Calculated properties

Within PET-OMat-S (machine-learned potential), wurtzite SiGe in P63mc is found to have a volume of 21.9 Å³/atom.
Within GFN1-xTB (tight binding), ordered Ge0.125Si0.875 in I-42m, no. 121 (-1.5% biaxial strain in the (001) plane) is found to have a volume of 21.9 Å³/atom.
When unstrained SiC (51-layer polytype, R3m) is measured, the volume is 10.34 Å³/atom (diffraction). Within MACE-MPA-0 (machine-learned potential), 51R-SiC in R3m (+1% biaxial strain in the (0001) plane) is found to have a volume of 10.8 Å³/atom.
Cs2V2O5F2 in C2/c, no. 15 was studied in PBE+U, where its volume equals 22.8 Å³/atom.
Within MACE-MPA-0 (machine-learned potential), ordered Nb0.8Ta0.2N in R-3m, no. 166 is found to have a volume of 11.0 Å³/atom.
In the lab, unstrained SnO2 (P42/mnm) shows a volume of 11.92 Å³/atom (diffraction). Within DFT-PBE, rutile SnO2 in P42/mnm (+1% biaxial strain in the (001) plane) is found to have a volume of 12.8 Å³/atom.
ZrGeSi2O8 in C2/m, no. 12 was studied in PET-OMat-S (machine-learned potential), where its volume equals 9.7 Å³/atom.
LiNbO3-type MgSnO3 (at 5 GPa) was studied in rigid-ion Morse (force field), where its volume equals 10.9 Å³/atom.
Cd5Zn3Te8 in Cm was studied in Stillinger-Weber (force field), where its volume equals 31.8 Å³/atom.
Zn5HgSTe5 in Cm was studied in PET-OMat-S (machine-learned potential), where its volume equals 29.0 Å³/atom.
FeCoMn2B4 in Pm, no. 6 was studied in DFT (LDA), where its volume equals 7.6 Å³/atom.
Within DFT-PBEsol, Cd5S4Te in R3m is found to have a volume of 26.5 Å³/atom.
Cd2HfTiO6 in R3 (+1% biaxial strain in the (0001) plane) was studied in PET-OMat-S (machine-learned potential), where its volume equals 12.4 Å³/atom.
Within PET-OMat-S (machine-learned potential), ordered Ga1.5Al0.5NP in Cm, no. 8 (-0.8% uniaxial strain along [010]) is found to have a volume of 15.6 Å³/atom.
Experimentally, MoSi2 (I4/mmm) has a volume of 13.42 Å³/atom (diffraction). Within MACE-MPA-0 (machine-learned potential), α-MoSi2 in I4/mmm, no. 139 is found to have a volume of 13.6 Å³/atom.
NaMgBi in P4/nmm, no. 129 was studied in AM05, where its volume equals 29.0 Å³/atom.